At the AM05 level, Zr5TiO6 in P-6, hexagonal shows a volume of 12 Å³ per atom. According to PET-OMat-S (machine-learned potential), ordered YTe0.5S0.5 in R3m, rhombohedral has a volume of 25 Å³ per atom. At the DFT (LDA) level, Fe5In in P-3m1, trigonal shows a total magnetic moment per atom of 2.0 Bohr magnetons per atom. According to PET-OMAD-S (machine-learned potential), Ir3CuAl4 in P4/mmm has a polycrystalline shear modulus in the Voigt-Reuss-Hill approximation of 83.53 GPa, a Young's modulus (Voigt–Reuss–Hill average) of 219.9 GPa, a C11 of 335.1 GPa, a C12 of 97.11 GPa, a C13 of 163.1 GPa and a C33 of 278.4 GPa. At the PET-OMAD-S+D3(BJ) (machine-learned potential) level, Cu2GaAlTe4 in I-42m shows a C44 of 31.60 GPa, a Voigt-Reuss-Hill Poisson ratio ν_VRH of 0.340, a longitudinal sound speed in the polycrystalline material of 3.903 km s⁻¹, a transverse acoustic velocity vT in polycrystalline form of 1.924 km s⁻¹ and a Debye temperature from elastic constants of 217.1 K. At the DFT (LDA) level, cubic AlF3 shows a volume of 11 Å³ per atom. In experiments on AlF3 (R-3c), the volume is 10.92 Å³/atom (diffraction). At the optB88-vdW level, Ba2SrMn2O8 in R-3m shows a maximum local spin moment of 1.529 Bohr magnetons. At the PBEsol+SOC level, IrPtRu2Ni4Si4 in I4mm (remark: doubtful: it includes the strain energy of another functional's geometry) shows an excess enthalpy over a mechanical mixture of P4mm PtRuNi2Si2 and P4mm IrRuNi2Si2 of -1.148 meV atom⁻¹. At the HSE06+D3(BJ) level, TeO2 in P42/mbc shows a volume of 16 Å³ per atom. When TeO2 (P41212) is measured, the volume is 14.70 Å³/atom (diffraction). At the PET-OMat-S+D3(BJ) (machine-learned potential) level, BaMg2N2 in P-3m1, trigonal (pressure: 6 GPa) shows a volume of 15 Å³ per atom. According to PET-OMAD-S (machine-learned potential), Cd4Hg2STe5 in P3m1, trigonal (-1% (0001) biaxial strain) has a wavenumber of the lowest-lying optical phonon at the Brillouin zone centre (negative if imaginary) of 14.95 cm-1. At the r2SCAN+rVV10 level, Y2CuZnAs2O2 in P-4m2 shows an E_f of -2.0 eV/atom.